## RbSc2Hf5N8 (R-3m, no. 166)
LDA results
shear modulus μ: 134 GPa
Young modulus: 332 GPa

## MgPtCdGa (P-3m1, no. 164)
r²SCAN results
shear modulus μ: 50.6 GPa
Young modulus: 131 GPa

## AgCuAl2Te4 (I-4, no. 82)
r²SCAN results
shear modulus μ: 22 GPa
Young modulus: 57 GPa

## Pt3Cu6Ge (Cmmm)
r2SCAN+rVV10 results
shear modulus μ: 62 GPa
Young modulus: 169 GPa

## ZnSn2O5 (Cmcm, no. 63)
r²SCAN results
shear modulus μ: 58 GPa
Young modulus: 155 GPa

## In4SbAsP2 (I-4, no. 82)
r2SCAN+rVV10 results
shear modulus μ: 29 GPa
Young modulus: 75 GPa

## BaMgIn (P4/nmm)
r²SCAN results
shear modulus μ: 16 GPa
Young modulus: 41 GPa

## dilithium tungstate (I-42d, no. 122)
r²SCAN results
shear modulus μ: 24 GPa
Young modulus: 61 GPa

## CsGaOF2 (Pbcm, no. 57)
r²SCAN results
shear modulus μ: 10 GPa
Young modulus: 26 GPa

## magnesium telluride (P63/mmc, no. 194)
r2SCAN+rVV10 results
shear modulus μ: 30 GPa
Young modulus: 75 GPa

## InAl3P4 (P63mc, no. 186)
r²SCAN results
shear modulus μ: 45 GPa
Young modulus: 115 GPa

## ZnSi7AsP (R3m)
r2SCAN+rVV10 results
shear modulus μ: 46 GPa
Young modulus: 116 GPa

## CaMo2F14 (R-3, no. 148)
r2SCAN+U+rVV10 results
shear modulus μ: 7 GPa
Young modulus: 18 GPa

## CsPd2Sb2 (C2/m, no. 12)
r²SCAN results
shear modulus μ: 14 GPa
Young modulus: 35 GPa

## Sr3Rh4 (Immm, no. 71)
PBEsol results
shear modulus μ: 22 GPa
Young modulus: 58 GPa

## HfNb3Se2 (C2/m, no. 12)
r2SCAN+rVV10 results
shear modulus μ: 58 GPa
Young modulus: 149 GPa

## Li2MgMo6Se8 (P1, no. 1)
r²SCAN results
shear modulus μ: 29 GPa
Young modulus: 74 GPa

## LiB22N22 (C2/m, no. 12)
r2SCAN+D4 results
shear modulus μ: 99 GPa
Young modulus: 242 GPa

## FeNiGa (P-3m1, no. 164)
r²SCAN results
shear modulus μ: 64 GPa
Young modulus: 170 GPa

## ScRuSi (P-62m)
PBEsol results
shear modulus μ: 104 GPa
Young modulus: 260 GPa

## CaAgTlIn (Pmma, no. 51)
r²SCAN results
shear modulus μ: 22 GPa
Young modulus: 58 GPa

## Li3CuF6 (R-3, no. 148)
r2SCAN+U results
shear modulus μ: 27 GPa
Young modulus: 71 GPa

## Zr4V2W3Re3 (R-3m, no. 166)
r²SCAN results
shear modulus μ: 86 GPa
Young modulus: 227 GPa

## TiFeCo2 (P4/mmm, no. 123)
r²SCAN results
shear modulus μ: 107 GPa
Young modulus: 267 GPa

## Co3AlB (Pm-3m)
r²SCAN results
shear modulus μ: 116 GPa
Young modulus: 293 GPa

## CsHgCl3 (P32, no. 145)
r2SCAN+rVV10 results
shear modulus μ: 8 GPa
Young modulus: 21 GPa

## Mg5Sn2Se3I8 (P-3m1, no. 164)
r2SCAN+rVV10 results
shear modulus μ: 13 GPa
Young modulus: 32 GPa

## Fe2AlB2 (I41/amd)
r²SCAN results
shear modulus μ: 156 GPa
Young modulus: 382 GPa
experiment: Fe2AlB2 (Cmmm): shear modulus 107.7 GPa (298 K, mechanical resonance), Young's modulus 264.5 GPa (298 K, mechanical resonance)

## Cu4O3 (I41/amd, no. 141)
r²SCAN results
shear modulus μ: 23 GPa
Young modulus: 66 GPa

## NaBi2OS2Cl (P4/nmm, no. 129)
r2SCAN+rVV10 results
shear modulus μ: 27 GPa
Young modulus: 70 GPa

## Tl3MgCdTa3O14 (R-3m)
r2SCAN+rVV10 results
shear modulus μ: 67 GPa
Young modulus: 175 GPa

## InGa4N5 (P3m1, no. 156)
r²SCAN results
shear modulus μ: 93 GPa
Young modulus: 239 GPa